Calculated properties

Within optPBE-vdW, CdTiO3 (Pnma) (remark: doubtful: it includes the strain energy of another functional's geometry) is found to have a heat of formation of -2.5 eV atom⁻¹. In the lab, CdTiO3 (hexagonal, R-3) shows a formation enthalpy of -1186.6 kJ/mol, or -2.4597 eV/atom (298 K). Within DFT (LDA), In6Al2O (Fm-3m) is found to have a density of states within about 0.2 eV of the Fermi energy of 0.458 states/eV per atom. Er2Zr2O7 (C2/m) was studied in SevenNet-0+D3(BJ) (machine-learned potential), where its heat of formation equals -3.5 eV atom⁻¹. Within DFT (r2SCAN), AlGaSTeSe (No. 1) (-1% (100) biaxial strain) is found to have a longest center-to-vertex distance in the Ga coordination polyhedron of 2.655 Å and an out-of-plane strain ε⊥ for the (100) orientation of 0.351 %. C10H8N2S2 (P21/c) (at 4 GPa) was studied in r2SCAN+D3(BJ)-ATM, where its average volume per atom equals 9 Å^3/atom. In the lab, C10H8N2S2 (P21/c) at ambient pressure shows a volume of 10.94 Å³/atom (153 K, diffraction). SnPt6W (No. 123) was studied in rSCAN (remark: doubtful: it includes the strain energy of another functional's geometry), where its heat of formation equals -0.3 eV atom⁻¹. C4H8N12O6 (No. 14) was studied in MACE-MPA-0+D3(BJ) (machine-learned potential) (remark: doubtful: it relaxed to a cell whose proportions differ from the given one's by over 8%), where its average volume per atom equals 11 Å^3/atom. In experiments on C4H8N12O6 (P21/c), the volume is 10.07 Å³/atom (293 K, diffraction). SnAuSb (No. 198) was studied in BEEF-vdW, where its heat of formation equals -0.1 eV atom⁻¹. TiMg6O8 (No. 225) (uniaxially strained by +2% along [001]) was studied in DFT (PBEsol) (remark: without LO-TO splitting), where its top zone-centre optical mode equals 647 cm^-1. Within SOGGA, La3LuRu4Sn2 (Amm2) (on the lattice of La3LuNi4Sn2) is found to have a density of states within about 0.2 eV of the Fermi energy of 0.909 states/eV per atom. Within PBEsol+U, TiMg6Se8 (No. 225) is found to have a static dielectric constant ε0 of 17. Within vdW-DF-cx, IrAgS2 (No. 164) is found to have an average volume per atom of 17 Å^3/atom.